Calculated properties

When BiPtHo [#131] is calculated with SevenNet-0 (machine-learned potential), the incompressibility is 91 GPa.
We ran LAK on Li3VTe4 [Pm-3m] and found that its magnetic moment is 0.56 Bohr magnetons per atom.
We ran DFT (PBEsol) on Al<sub>2</sub>TeSe [#123] (in the unit cell of In<sub>2</sub>TeSe) (remark: doubtful) and found that its DOS within ~0.2 eV of E<sub>F</sub> is 0.527 states/eV per atom and its average Fermi velocity is 6.935 10⁵ m/s.
When TiO<sub>2</sub>-B (+0.75% [010] uniaxial strain) is calculated with DFT (PBEsol) (remark: doubtful), the hole effective mass m<sub>h</sub>* harmonically averaged over directions is 3.849 m_e. Experimentally, unstrained TiO2 (anatase, I41/amd) has a hole mass of 0.8 m_e.
We ran DFT (PBE) on ε-FeSi (+2% equibiaxial strain in (111), other strain components zero) and found that its theoretical energy gap is 0.16 eV. As measured, unstrained FeSi (B20 cubic chiral, P213) has a band gap of 0.06 eV (single crystal, electrical resistivity).
When Ti<sub>2</sub>ZrPb<sub>3</sub>O<sub>9</sub> [#65] is calculated with DFT (PBEsol), the electron effective mass is 0.69 m_e.
We ran DFT (PBEsol) on Al2PAs [P3m1] (-2.4% uniaxial strain along [0001]) and found that its E<sub>strain</sub> is 5.632 meV/atom and its stress along the uniaxial loading direction (positive for tension) is -3.421 GPa.
We ran PBE+U on Na4CoO3 [Cc] and found that its unit cell dimension a is 11.11 Å, its unit-cell edge length b is 5.787 Å, its c is 8.216 Å and its angle between the a and c axes of the conventional cell is 113.8 degrees. As measured, it has a = 10.993, b = 5.749, c = 8.13 Å (diffraction, on the paper's own axes).
We ran PBE+U on Sb<sub>2</sub>Ni<sub>4</sub>O<sub>9</sub> [#4] and found that its magnetic moment is 0.02 Bohr magnetons per atom.
When gamma''-FeN (under biaxial strain of +1.2% in the (001) plane) is calculated with DFT (PBE), the DOS within ~0.2 eV of E<sub>F</sub> is 0.677 states/eV per atom, the average Fermi velocity is 3.514 10⁵ m/s, the E<sub>strain</sub> is 2.039 meV/atom and the half-trace of the in-plane stress tensor (compression negative) is 2.893 GPa.
We ran DFT (PBE) on Ir<sub>3</sub>PtGe<sub>4</sub> [#6] and found that its DOS within ~0.2 eV of E<sub>F</sub> is 0.369 states/eV per atom.
We ran DFT (PBEsol) on P2TaNbO8 [Pm] and found that its ΔH<sub>f</sub> is -2.02 eV atom⁻¹.
We ran PBE+D3(BJ) on ZrTiS<sub>2</sub>Se<sub>2</sub> [#156] and found that its volume is 21.1 Å^3/atom.
When Ni<sub>6</sub>CoPt [#123] is calculated with DFT (r2SCAN) (remark: doubtful: it includes the strain energy of another functional's geometry), the ΔH<sub>f</sub> is -0.04 eV atom⁻¹.
When B20 MnSi [P213] (+1% biaxial strain in the (001) plane) is calculated with PET-OMat-S (machine-learned potential), the volume is 11.7 Å^3/atom. When unstrained MnSi (P213) is measured, the volume is 11.82 Å³/atom (diffraction).
When CoMnS<sub>2</sub> [#166] (-1% [0001] uniaxial strain) is calculated with CHGNet 0.3.0 (machine-learned potential), the volume is 14.1 Å^3/atom.
When a freestanding sheet of MoTe<sub>2</sub> (uniaxially strained in-plane by +0.8%, normal to a shortest lattice vector) is calculated with DFT (PBEsol), the electron effective mass is 0.55 m_e.
We ran DFT (r2SCAN) on TaHfGe<sub>2</sub> [#123] and found that its ΔH<sub>f</sub> is -0.30 eV atom⁻¹.
We ran DFT-LDA on NaAg2PS4 [P-421m] and found that its ΔH<sub>f</sub> is -0.45 eV atom⁻¹.
We ran DFT (r2SCAN) on Al<sub>2</sub>InPAs<sub>2</sub> [#119] (under 2 GPa) and found that its ΔV/V<sub>0</sub> is -2.529 %.
We ran BLYP on MoW<sub>2</sub>N<sub>3</sub> [#38] (under biaxial strain of +1.5% in the (010) plane) and found that its DOS within ~0.2 eV of E<sub>F</sub> is 0.606 states/eV per atom, its E<sub>strain</sub> is 10.13 meV/atom and its half-trace of the in-plane stress tensor (compression negative) is 9.582 GPa.
When Pb2Sn8Se5Te5 [Cm] (-1.6% biaxial strain in the (001) plane) is calculated with DFT (r2SCAN), the E<sub>strain</sub> is 2.747 meV/atom and the half-trace of the in-plane stress tensor (compression negative) is -0.896 GPa.
We ran DFT-LDA on SnSi7C8 [Cm] and found that its theoretical lowest direct bandgap is 1.748 eV.
We ran rev-vdW-DF2 on BiSnSbTe<sub>4</sub> [#160] and found that its theoretical energy gap is 0.00 eV.
We ran GW (G0W0 from LDA) on alpha-CsCl (under 1 GPa) and found that its theoretical energy gap is 7.87 eV. Experimentally, CsCl (Pm-3m) at ambient pressure has a band gap of 8.3 eV.
When AlGa<sub>3</sub>N<sub>2</sub>P<sub>2</sub> [#8] is calculated with DFT (r2SCAN), the theoretical energy gap is 0.17 eV.
We ran PET-OMat-S (machine-learned potential) on Hf2ZrSnO8 [Cmmm] (at 6 GPa) and found that its volume is 12.4 Å^3/atom.
When CuZnO2 [R3m] is calculated with DFT (PBE), the Debye temperature (elastic) is 316.1 K.
When SnAgSc<sub>2</sub>N<sub>4</sub> [#187] is calculated with PET-MAD-S 1.6 (machine-learned potential), the Hill-averaged shear modulus G<sub>H</sub> is 44.86 GPa, the Young's modulus E in the Hill approximation is 122.6 GPa, the single-crystal elastic constant C11 is 196.6 GPa, the single-crystal elastic constant C12 is 148.3 GPa, the single-crystal elastic constant C13 is 112.4 GPa and the single-crystal elastic constant C33 is 233.5 GPa.
We ran GW (G0W0 from PBE) on GaAlAs2 [P3m1] and found that its theoretical lowest direct bandgap is 1.542 eV.
We ran DFT-LDA on AlMn [#221] (shear strain of +1.5% between the [110] and [001] directions) and found that its theoretical energy gap is 0.00 eV.
When RbNaLi2Cl6 [Pmm2] (at 3 GPa) is calculated with PBE+D3 (remark: doubtful), the volume is 21.1 Å^3/atom.